Simulation summary

SnRh (No. 194), on the lattice of RhBi by GGA-PBEsol → density of electronic states g(E) within roughly 0.2 eV on either side of the Fermi level 0.456 states/eV per atom, mean Fermi velocity ⟨vF⟩ 6.684 10⁵ m/s
FeNiP (P-62m) by r2SCAN meta-GGA → density of electronic states g(E) within roughly 0.2 eV on either side of the Fermi level 0.607 states/eV per atom, spin polarization near the Fermi level -39.39 %, maximum spin magnetic moment on a single atom 2.383 μ_B
La₃CdO (No. 221), +2% uniaxial strain along [110], other dimensions held by OFR2 (remark: doubtful) → density of electronic states g(E) within roughly 0.2 eV on either side of the Fermi level 0.670 states/eV per atom
hcp Ni (P63/mmc) by r2SCAN meta-GGA → density of electronic states g(E) within roughly 0.2 eV on either side of the Fermi level 1.493 states/eV per atom, mean Fermi velocity ⟨vF⟩ 2.616 10⁵ m/s, spin polarization near the Fermi level -80.24 %, maximum spin magnetic moment on a single atom 0.729 μ_B [measured: Ni (Fm-3m): ordered moment 0.6 μB (for Ni, reduced to saturation at 0 K)]
CrV₇ (No. 139) by WC → density of electronic states g(E) within roughly 0.2 eV on either side of the Fermi level 1.609 states/eV per atom
IrMn₃Sc₂ (No. 166) by AM05 → density of electronic states g(E) within roughly 0.2 eV on either side of the Fermi level 1.229 states/eV per atom, spin polarization near the Fermi level 15.49 %, maximum spin magnetic moment on a single atom 0.326 μ_B
TaNiSi (F-43m) by HISS → density of electronic states g(E) within roughly 0.2 eV on either side of the Fermi level 0.449 states/eV per atom, mean Fermi velocity ⟨vF⟩ 5.694 10⁵ m/s, arithmetic mean of the Voigt and Reuss shear moduli 90.65 GPa, isotropic Young's modulus in the Voigt–Reuss–Hill (VRH) scheme 238.7 GPa, elastic tensor component C11 327.5 GPa, elastic tensor component C12 161.3 GPa
NbCr (No. 221) by GGA-PBEsol → density of electronic states g(E) within roughly 0.2 eV on either side of the Fermi level 0.835 states/eV per atom, mean Fermi velocity ⟨vF⟩ 5.619 10⁵ m/s, arithmetic mean of the Voigt and Reuss shear moduli 65.99 GPa, isotropic Young's modulus in the Voigt–Reuss–Hill (VRH) scheme 180.1 GPa, elastic tensor component C11 384.6 GPa, elastic tensor component C12 140.4 GPa
BaLuTe2 (R-3m), on the lattice of BaLaTe2 by MS2 → density of electronic states g(E) within roughly 0.2 eV on either side of the Fermi level 0.518 states/eV per atom, mean Fermi velocity ⟨vF⟩ 5.100 10⁵ m/s
AlRh (No. 67) by r2SCAN meta-GGA → density of electronic states g(E) within roughly 0.2 eV on either side of the Fermi level 0.495 states/eV per atom
TaPd (P4/nmm), +3% biaxial strain in the (001) plane by PBEsol+SOC → density of electronic states g(E) within roughly 0.2 eV on either side of the Fermi level 0.623 states/eV per atom, mean Fermi velocity ⟨vF⟩ 3.982 10⁵ m/s
Ru₄Sr₂Ge₂AsP (No. 38) by GGA-PBEsol (remark: doubtful) → density of electronic states g(E) within roughly 0.2 eV on either side of the Fermi level 0.447 states/eV per atom
BiVZr (No. 139) by HSE06 hybrid DFT → density of electronic states g(E) within roughly 0.2 eV on either side of the Fermi level 0.239 states/eV per atom, spin polarization near the Fermi level -9.01 %, maximum spin magnetic moment on a single atom 1.022 μ_B
GaNbSc (No. 129) by HSE06 hybrid DFT → density of electronic states g(E) within roughly 0.2 eV on either side of the Fermi level 0.307 states/eV per atom
YNi3Zn2 (P6/mmm) by BEEF-vdW → density of electronic states g(E) within roughly 0.2 eV on either side of the Fermi level 0.512 states/eV per atom
B₄N₂PAs (No. 156), +2.25% shear strain between [11-20] and [0001] by revTPSS → density of electronic states g(E) within roughly 0.2 eV on either side of the Fermi level 0.072 states/eV per atom
Pb₃CdTe₄ (No. 25), on the lattice of CdHg3Te4 by DFT-LDA → density of electronic states g(E) within roughly 0.2 eV on either side of the Fermi level 0.425 states/eV per atom
Ti3Ir2NiAl3 (P-62m), +4.5% biaxial strain in the (0001) plane, other dimensions held by DFT-LDA → density of electronic states g(E) within roughly 0.2 eV on either side of the Fermi level 0.518 states/eV per atom, strain energy per atom 73.61 meV per atom, average of the two in-plane principal stresses (tension taken as positive) 16.59 GPa
Ag₂LaSrAs₂ (No. 164) by SCAN → density of electronic states g(E) within roughly 0.2 eV on either side of the Fermi level 0.360 states/eV per atom
TiPt2Se4Te2 (P-3m1), +2% uniaxial strain along [11-20] by rVV10 → density of electronic states g(E) within roughly 0.2 eV on either side of the Fermi level 0.407 states/eV per atom, spin polarization near the Fermi level 54.67 %, maximum spin magnetic moment on a single atom 0.330 μ_B, strain energy per atom 2.673 meV per atom, uniaxial stress (+ tensile, − compressive) 1.781 GPa
CuLaAs₂ (No. 166) by r2SCAN meta-GGA → density of electronic states g(E) within roughly 0.2 eV on either side of the Fermi level 0.488 states/eV per atom, elastic tensor component C11 100.2 GPa, elastic tensor component C12 103.4 GPa, elastic tensor component C13 45.40 GPa, elastic tensor component C33 148.9 GPa, elastic tensor component C44 -39.82 GPa
AlGaHgSc (No. 47) by r2SCAN+SOC → density of electronic states g(E) within roughly 0.2 eV on either side of the Fermi level 0.316 states/eV per atom, mean Fermi velocity ⟨vF⟩ 7.957 10⁵ m/s
Y₂La₂Ge₂O (No. 139) by GGA-PBEsol (remark: doubtful: the average over energy may be far from the value at the Fermi level itself, and can even change the other way) → density of electronic states g(E) within roughly 0.2 eV on either side of the Fermi level 0.983 states/eV per atom
TaNi4Cu (F-43m) by optB86b-vdW → density of electronic states g(E) within roughly 0.2 eV on either side of the Fermi level 0.684 states/eV per atom
TiSTe (No. 164), -4.5% biaxial strain in the (0001) plane by HSE06 hybrid DFT → density of electronic states g(E) within roughly 0.2 eV on either side of the Fermi level 0.369 states/eV per atom
SnCoCuAu (No. 156), at 5 GPa by DFT-LDA → density of electronic states g(E) within roughly 0.2 eV on either side of the Fermi level 0.604 states/eV per atom, mean Fermi velocity ⟨vF⟩ 3.700 10⁵ m/s
NbReB₂ (No. 38) by HSEsol → density of electronic states g(E) within roughly 0.2 eV on either side of the Fermi level 0.329 states/eV per atom, mean Fermi velocity ⟨vF⟩ 7.082 10⁵ m/s
Sr2CuO2F2 (I4/mmm) by optB86b-vdW+U → density of electronic states g(E) within roughly 0.2 eV on either side of the Fermi level 0.101 states/eV per atom
In₄AsBi₃ (No. 215), on the lattice of Ga4AsBi3 by r2SCAN meta-GGA → density of electronic states g(E) within roughly 0.2 eV on either side of the Fermi level 0.014 states/eV per atom
MoV₂ (No. 164) by GGA-PBEsol → density of electronic states g(E) within roughly 0.2 eV on either side of the Fermi level 1.148 states/eV per atom, mean Fermi velocity ⟨vF⟩ 3.422 10⁵ m/s, arithmetic mean of the Voigt and Reuss shear moduli 64.58 GPa, isotropic Young's modulus in the Voigt–Reuss–Hill (VRH) scheme 176.8 GPa, elastic tensor component C11 306.9 GPa, elastic tensor component C12 180.0 GPa
Nb2VN3 (Amm2) by WC → density of electronic states g(E) within roughly 0.2 eV on either side of the Fermi level 0.166 states/eV per atom
AuPd₃ (No. 139) by optB88-vdW → density of electronic states g(E) within roughly 0.2 eV on either side of the Fermi level 1.659 states/eV per atom, mean Fermi velocity ⟨vF⟩ 2.313 10⁵ m/s